Crystal & Space group & Method & V/N [Å³/atom] & experiment \\
\hline
CsNa2Ag3P2 & C2/m, No. 12 & r2SCAN & 24.7 & - \\
SrSnF6 & R-3m, No. 166 & r2SCAN & 13.7 & - \\
ordered Mg2Si0.25Ge0.75 & Pm-3m, No. 221 & vdW-DF & 22.7 & - \\
V3B4 & Immm & r2SCAN & 8.4 & volume 8.62 Å³/atom (295 K, diffraction) \\
NiZrP2 & P4/nmm, No. 129 & r2SCAN & 14.5 & - \\
Au4Ag3Cd2 & C2/m & SevenNet-l3i5 (machine-learned potential) & 18.7 & - \\
ordered Bi4Te0.5Se1.5S & Pm, No. 6 & r2SCAN+D3(BJ) & 30.7 & - \\
ordered Cs0.5Rb1.5CdSnTe4 & P222, No. 16 & PET-MAD-S 1.6+D3(BJ) (machine-learned potential) & 36.6 & - \\
SrCuSb & P63/mmc, No. 194 & HSE06 & 26.3 & - \\
A15 Nb3Rh & - & MACE-MPA-0 (machine-learned potential) & 17.3 & volume 16.73 Å³/atom (diffraction) \\
Cu2HgSnTe4 & Fmm2 & r2SCAN & 30.3 & - \\
TaSn2 & I4/mcm, No. 140 & PBEsol & 21.8 & TaSn2 (Fddd): volume 22.04 Å³/atom (diffraction) \\